Calculated properties

We ran LDA on Gd2CuO4 (I4/mmm, tetragonal) and found that its theoretical band gap Eg is 0.0 eV. In experiments on it, the band gap is 1.41 eV (powder, diffuse reflectance).